According to GFN1-xTB (tight binding), GeSi13 (Cm, monoclinic) (-0.8% uniaxial strain along [010]) has a calculated electronic band gap of 0.34 eV.
According to MS2, beta-CNb2 (P-31m, trigonal) (+3.38% shear strain between [11-20] and [1-100]) has an average DOS within approximately ±0.2 eV of the Fermi level of 0.422 states/eV per atom.
At the HSE06 level, Ge2N8Si3Sn (Cc, monoclinic) shows a calculated electronic band gap of 4.33 eV.
At the AM05 level, Ag2MgS4Sn (I222, orthorhombic) shows a volume of 22.6 Å³/atom.
At the PBEsol level, SnTi8 (I4/mmm, tetragonal) shows an E_form of -0.14 eV per atom.
According to SevenNet-l3i5 (machine-learned potential), Ge2LaNiSn (I4mm, tetragonal) has a volume of 21.1 Å³/atom.
According to vdW-DF-C09, AgS4Sn2Y (P2/m, monoclinic) has a calculated lowest direct bandgap of 0.789 eV.
According to PBEsol+DMFT, MnPd5As (P4/mmm) (-3% biaxial strain in the (001) plane) (remark: not the ground state) has a largest screened d-shell local moment in the paramagnetic phase of 4.160 μB and a largest instantaneous d-shell moment m_inst of 4.232 μB.
According to SevenNet-l3i5 (machine-learned potential), Ag4PtSr (P-6m2, hexagonal) has a volume of 21.5 Å³/atom.
According to AM05, Ti8In (I4/mmm) has an average DOS within approximately ±0.2 eV of the Fermi level of 1.268 states/eV per atom.
At the r2SCAN0 level, Cu2S2Se2SnZn (P1, triclinic) (P1 order with 50% unlike pairs) shows a calculated electronic band gap of 1.65 eV.
According to r2SCAN, BiCsNa2 (R3m, rhombohedral) has a volume of 45.2 Å³/atom.
According to LAK, BaIrPtS6 (P312, trigonal) has an average DOS within approximately ±0.2 eV of the Fermi level of 0.883 states/eV per atom.
At the LDA level, Ag3BaO6Pb2 (C2/m, monoclinic) shows an average DOS within approximately ±0.4 eV of the Fermi level of 0.352 states/eV per atom.
According to SCAN0, HfS3 (P21/m, monoclinic) (+1.5% uniaxial strain along [100]) has a calculated electronic band gap of 2.81 eV. Measurements on unstrained HfS3 (ZrSe3 type, P21/m) find an optical gap of 2.8 eV (optical absorption).
According to r2SCAN, MoRhTa6W4 (Imm2, orthorhombic) has an E_form of -0.21 eV per atom.
At the PBEsol level, Al2BiLaO6 (P-3m1, trigonal) shows an E_form of -2.59 eV per atom.
At the PBEsol level, BaLiSe3Y (P21/m, monoclinic) shows a volume of 26.8 Å³/atom.
According to r2SCAN+rVV10, S6Sn2W (C2/m, monoclinic) (-2% uniaxial strain along [010]) has a unit cell dimension a of 16.17 angstrom, a b-axis lattice constant of 3.456 angstrom, a c-axis lattice parameter of 7.255 angstrom, a calculated density of 5.136 g/cm³, a nearest-neighbor distance averaged over all atoms of 2.464 angstrom and a min. W–1NN distance of 2.392 angstrom.
According to SevenNet-l3i5+D3(BJ) (machine-learned potential), K4O4Th (C2/m, monoclinic) has a G_VRH of 19.45 GPa, a Hill Young's modulus EH of 49.30 GPa, a polycrystalline Poisson's ratio ν (Hill average) of 0.267, a polycrystalline longitudinal sound velocity of 3.889 km/s, a polycrystalline transverse sound velocity of 2.192 km/s and an elastic Debye temperature θD of 264.8 K.
According to r2SCAN+SOC, Ge2WZr2 (P4/mbm, tetragonal) has a volume of 17.8 Å³/atom.
According to HSE06+D3, Ge2H4O2SSe (Pc, monoclinic) has a calculated lowest direct bandgap of 3.660 eV and a harmonic mean of the directional hole effective masses of 1.179 m_e.
According to MACE-MPA-0+D3(BJ) (machine-learned potential), B2Br3I3 (Pm, monoclinic) (at 2 GPa) has a volume of 31.4 Å³/atom.
At the r2SCAN level, Mo3Se2Te6Ti (P3m1, trigonal) (-1.5% biaxial strain in the (0001) plane, other dimensions held) shows an average DOS within approximately ±0.4 eV of the Fermi level of 0.294 states/eV per atom.
At the HSE06 level, Cu2KO4P (I-42m, tetragonal) shows a calculated electronic band gap of 2.38 eV.
At the PBEsol level, AgCu3Te4Ti (I222, orthorhombic) (-2.4% biaxial strain in the (001) plane) shows a conduction-band effective mass of 0.80 m_e.
At the PET-OMat-S (machine-learned potential) level, Ti5V2 (I4/mmm, tetragonal) (remark: without LO-TO splitting) shows a highest Γ-point phonon frequency of 246 cm⁻¹.
According to PBEsol, AuLa2LiO2S2 (P-4m2, tetragonal) has an elastic Debye temperature θD of 297.7 K.
At the r2SCAN level, Ag3GaSr4 (Pmm2, orthorhombic) (on the lattice of Sr4Zn3Ga) shows a bulk modulus of 33 GPa.
At the HSE06 level, Sc4AuAg2Al (R-3m) shows a softest optical mode frequency at q = 0 (negative if unstable) of 44.76 cm⁻¹.
According to PBEsol, GeNO2Y (I212121, orthorhombic) (on the lattice of YTiNO2) has a conduction-band effective mass of 0.37 m_e.
At the r2SCAN level, AgC5N6H3 (P21/c, monoclinic) (+1.2% uniaxial strain along [001]) shows a volume of 10.8 Å³/atom. As measured, unstrained AgC5N6H3 (P21/c) has a volume of 10.72 Å³/atom (273 K, diffraction).